{"compound": "Al2Cu", "space_group": "P-3m1", "system": "+1% biaxial strain in the (0001) plane", "method": "DFT (r2SCAN)", "remark": "doubtful", "E(ε) − E(0) [meV atom⁻¹]": 1.715}
{"compound": "Hf2ZrSnO8", "space_group": "C2/m", "method": "MACE-MPA-0 (machine-learned potential)", "K0 [GPa]": 240}
{"compound": "tetragonal Sr2NiWO6", "method": "DFT (r2SCAN)", "remark": "not the ground state", "maximum atom-resolved spin moment [μ_B]": 1.671, "measured": "ordered moment 1.9 μB (tetragonal B-site ordered double perovskite, for Ni, 1.5 K, neutron powder diffraction)"}
{"compound": "ordered Hf0.25Ti0.75O2", "space_group": "P2", "method": "r2SCAN+rVV10", "calculated band gap [eV]": 3.16}